Computed values

Calculations on BaIrGeO6 in P312 (-1% biaxial strain parallel to (0001)) with N12 yield a volume per atom of 14 Å3/atom. With DFT (LDA), we obtain for Zr4CrN5 in R-3m (uniaxial strain ε = +3.6% along [0001]) a density of states N(E) averaged over approximately EF ± 0.2 eV of 0.315 states/eV per atom, a spin polarization around the Fermi energy of -12.24 % and a maximum spin magnetic moment on a single atom of 1.959 μB. Calculations on K2PbZn2S4 in C2/m with DFT (r2SCAN) yield an electron effective mass of 0.51 m0. Calculations on VNi5Cu2 in I4/mmm with OFR2 (remark: doubtful: it includes the strain energy of another functional's geometry) yield an enthalpy of formation of -0.1 eV atom⁻¹. With DFT-PBEsol, we obtain for ScMnCl5 in C2/c (spin-parallel state) a maximum spin magnetic moment on a single atom of 4.082 μB. With DFT-PBEsol, we obtain for MgGeN2 in R-3m a volume per atom of 14 Å3/atom. Calculations on Co3Pd2 in P4/mmm with PBEsol+SOC yield a density of states N(E) averaged over approximately EF ± 0.2 eV of 1.209 states/eV per atom, a maximum spin magnetic moment on a single atom of 1.905 μB and a maximum magnitude of the site-projected orbital moment of 0.116 μB. With DFT-PBEsol, we obtain for HfTiVTa2C5 in Pm a calculated Eg of 0.0 eV. Calculations on WTi2IrO8 in Cmm2 (under 10 GPa) with DFT (r2SCAN) yield a volume per atom of 10 Å3/atom. With HSEsol, we obtain for VTiMoS6 in P3m1 (keeping the WTiMoS6 lattice) a maximum spin magnetic moment on a single atom of 1.116 μB. When TaPt3 (Pmmn) is measured, the volume is 15.39 Å³/atom (diffraction). With DFT (r2SCAN), we obtain for TaPt3 in Pm-3m a volume per atom of 16 Å3/atom. In experiments on unstrained MnPd (Pm-3m), the volume is 15.63 Å³/atom (diffraction). Calculations on B2 MnPd in Pm-3m (+1.2% biaxial strain in the (001) plane) with WC (remark: not the ground state) yield a volume per atom of 15 Å3/atom.